- CsCl-type CsI (Pm-3m): r2SCAN+rVV10 calculated band gap 4.5 eV; vs measured: band gap = 6.4 eV (B2 (CsCl type), at zero pressure)
- CoSb3 skutterudite: LDA calculated band gap 0.3 eV; vs measured: band gap = 0.2 eV (skutterudite, approximate value)
- Hg3AsS4Cl (P63mc), at the r2SCAN geometry: HSE06 with spin-orbit coupling calculated band gap 2.3 eV; vs measured: band gap = 2.41 eV (optical absorption)
- MnGeP2 (I-42d), on the r2SCAN structure: PBE0 calculated band gap 2.5 eV
- tetragonal perovskite BaTiO3: vdW-DF3-opt2 calculated band gap 1.8 eV; vs measured: band gap = 3.2 eV
- SrZrO3 (Pnma): PBE0 calculated band gap 6.1 eV
- gamma-CuBr (F-43m), on the r2SCAN structure: PBEsol-1/2 calculated band gap 2.3 eV; vs measured: band gap = 2.94 eV (cubic, 293 K)
- AgNbO3 (Pbcm): PBE0 calculated band gap 4.1 eV; vs measured: band gap = 2.8 eV (polycrystal, UV-vis absorption)
- Cu3N (Pm-3m), on the r2SCAN structure: r2SCANh calculated band gap 0.8 eV; vs measured: band gap = 1.75 eV
- LiCu3TiS4 (P-43m), at the r2SCAN geometry: PBE0 calculated band gap 3.3 eV; vs measured: band gap = 2.23 eV (powder, diffuse reflectance)
- Ni3TeO6 (R3): B3LYP calculated band gap 3.5 eV; vs measured: band gap = 2.6 eV (single crystal, optical transmittance)
- 2H-SnS2 (P-3m1): AM05 (remark: it relaxed far from the starting structure) calculated band gap 1.6 eV; vs measured: band gap = 2.31 eV
- CsDyZnTe3 (Cmcm), on the r2SCAN+rVV10 structure: LC-ωPBE (remark: 4f levels left out) calculated band gap 6.3 eV; vs measured: band gap = 2.12 eV (orthorhombic, approximate)
- Bi3O4Cl (C2/c), at the r2SCAN geometry: G0W0 from HSE06 calculated band gap 4.3 eV; vs measured: band gap = 3.16 eV (powder, optical absorption edge)
- Pd3P2S8 (P-3m1): r2SCANh calculated band gap 2.5 eV; vs measured: optical gap = 2.2 eV (trigonal, approximate)
- rhombohedral CsGeCl3: HSE06 calculated band gap 3.1 eV
- orthorhombic As2O5: r2SCANh calculated band gap 3.6 eV
- Cs2In2(Te4O10)(TeO3)2 (P-1), at the r2SCAN geometry: B3LYP calculated band gap 4.8 eV
- post-perovskite CaPtO3: r2SCAN+rVV10, corrected for spin-orbit coupling calculated band gap 1.7 eV
- SrMgSnSe4 (Fdd2): r2SCAN0 calculated band gap 3.9 eV; vs measured: SrMgSnSe4 (orthorhombic): band gap = 1.8 eV
- double perovskite Cs2NaFeCl6 (Fm-3m): HSEsol calculated band gap 3.1 eV; vs measured: optical gap = 2.1 eV (roughly, at room temperature, by optical absorption and photoluminescence, on a single crystal)
- Na2In2SiS6 (Cc): PBEsol calculated band gap 2.3 eV; vs measured: band gap = 3.27 eV (monoclinic)
- Bi2CdS4 (C2/m): r2SCAN+D3 calculated band gap 1.6 eV
- weissbergite (TlSbS2) (P-1): rev-vdW-DF2 calculated band gap 1.1 eV; vs measured: band gap = 1.56 eV (300 K, indirect, reflectivity)
- Ba2BiInSe5 (Cmc21): HSE06 calculated band gap 1.8 eV; vs measured: optical gap = 1.4 eV (powder, 298 K, diffuse reflectance)
- ZnWO4 (P2/c), at the r2SCAN geometry: G0W0 from HSE06 calculated band gap 4.9 eV
- NaInSe2 (R-3m), at the r2SCAN geometry: LAK calculated band gap 1.8 eV
- Ca12Al14O33 (I-4): LDA calculated band gap 2.0 eV; vs measured: Ca12Al14O33 (I-43d): band gap = 6.5 eV (undoped insulator, to cage conduction band)
- SrMgF4 (P21), at the r2SCAN geometry: LC-ωPBE calculated band gap 14.8 eV
- Eu3In2P4 (Pnnm): revPBE calculated band gap 0.0 eV; vs measured: band gap = 0.5 eV (approximate, from ln rho = Eg/2kT fit over 130-300 K, resistivity vs temperature)
- TlBiTe2 (R-3m), on the r2SCAN+rVV10 structure: GLLB-SC calculated band gap 0.8 eV
- Ba2SmInTe5 (Cmc21): PBE0 (remark: 4f levels left out) calculated band gap 2.0 eV